Task: estimate the HSE06 result for orthorhombic Zn₃SeS₂ (Imm2, #44).
Answer: V/N 21.0 Å³/atom

Task: estimate the rev-vdW-DF2 result for hexagonal Y₂O₂S.
Answer: V/N 16.3 Å³/atom

Task: estimate the r2SCAN+D4 result for triclinic Th₂AsO₅F (P1̄, #2).
Answer: V/N 15.8 Å³/atom

Q: What does r2SCAN+rVV10 give for hexagonal HCl (P6₃/m, #176)?
A: The V/N is 18.8 Å³/atom.
In experiments on HCl (Cmc21), the volume is 19.77 Å³/atom (diffraction).

Q: What does r2SCAN+rVV10 give for monoclinic Cu₂Nb₈O₂₁ (C2/m, #12)?
A: The V/N is 10.9 Å³/atom.
When it is measured, the volume is 10.94 Å³/atom (223 K, diffraction).

Q: What does r2SCAN+D4 give for monoclinic SbIO₂F₄ (C2, #5)?
A: The V/N is 15.9 Å³/atom.

Task: estimate the HSE06 result for NaCa2Sb (R-3m).
Answer: V/N 40.4 Å³/atom

Q: What does HSE06 give for PbSb2O6-type SrSb2O6 (P-31m)?
A: The V/N is 14.5 Å³/atom.
In experiments on SrSb2O6 (P-31m), the volume is 14.35 Å³/atom (294 K, diffraction).

Task: estimate the r²SCAN result for orthorhombic NaCaP (Amm2, #38).
Answer: V/N 23.5 Å³/atom

Task: estimate the r²SCAN result for Na9Li16Lu6Ir5 (Pmm2).
Answer: V/N 24.1 Å³/atom

Q: What does r²SCAN give for alpha′-FeCo?
A: The V/N is 11.4 Å³/atom.
Experimentally, it has a volume of 11.66 Å³/atom (diffraction).

Q: What does r²SCAN give for Ba(OH)I (P213)?
A: The V/N is 24.5 Å³/atom.

Q: What does r²SCAN give for monoclinic ZrO(ClO₂)₂ (C2, #5)?
A: The V/N is 17.2 Å³/atom.

Q: What does r²SCAN give for tetragonal BaAuTl₃ (I4mm, #107)?
A: The V/N is 30.4 Å³/atom.

Task: estimate the r2SCAN+rVV10 result for NaGaI4 (Pmn21).
Answer: V/N 39.9 Å³/atom

Q: What does PBE give for tetragonal ThPtSb (P4/nmm, #129)?
A: The V/N is 25.8 Å³/atom.

Q: What does r2SCAN+rVV10 give for B2 InTe?
A: The V/N is 28.1 Å³/atom.
Measurements on InTe (Fm-3m) find a volume of 29.22 Å³/atom (diffraction).

Task: estimate the r2SCAN+rVV10 result for trigonal Hg₃AsS₄Cl (P31c, #159).
Answer: V/N 24.5 Å³/atom

Task: estimate the r²SCAN result for tetragonal ThMgGe (I4/mmm, #139).
Answer: V/N 23.9 Å³/atom

Q: What does r²SCAN give for Mg2Ga (I41/amd)?
A: The V/N is 19.5 Å³/atom.
Experimentally, Mg2Ga (P-62c) has a volume of 20.15 Å³/atom (diffraction).

Task: estimate the r²SCAN result for tetragonal BaPt₂Ge₂ (I4/mmm, #139).
Answer: V/N 22.6 Å³/atom

Q: What does r²SCAN give for Hf2TcRh (Fm-3m)?
A: The V/N is 17.1 Å³/atom.

Task: estimate the PBEsol result for rhombohedral Sr₂AgGaI (R3m, #160).
Answer: V/N 30.9 Å³/atom

Task: estimate the r²SCAN result for BiAl2S4 (P4/nnc).
Answer: V/N 24.8 Å³/atom

Q: What does r2SCAN+rVV10 give for monoclinic KBiP₂S₆ (Pc, #7)?
A: The V/N is 23.4 Å³/atom.
Measurements on KBiP2S6 (P21) find a volume of 24.25 Å³/atom (293 K, diffraction).

Q: What does r²SCAN give for YbCuAs (P63/mmc)?
A: The V/N is 19.0 Å³/atom.

Q: What does PBEsol give for hexagonal Y₂AlSi₃ (P6/mmm, #191)?
A: The V/N is 19.0 Å³/atom.

Q: What does r2SCAN+rVV10 give for orthorhombic Li₂PdS₂ (Immm, #71)?
A: The V/N is 18.1 Å³/atom.

Task: estimate the r2SCAN+U+rVV10 result for rhombohedral Al₃CrO₄(OH)₄ (R3m, #160).
Answer: V/N 8.0 Å³/atom

Q: What does r²SCAN give for hexagonal K₃Be₂ZnSb₃ (P6̄m2, #187)?
A: The V/N is 29.1 Å³/atom.

Q: What does r²SCAN give for cubic Na₃Al₃(BO₃)₄ (F4̄3c, #219)?
A: The V/N is 14.4 Å³/atom.

Task: estimate the r²SCAN result for Na2CO3 (C2).
Answer: V/N 11.2 Å³/atom
As measured, Na2CO3 (C2/m) has a volume of 11.56 Å³/atom (295 K, diffraction).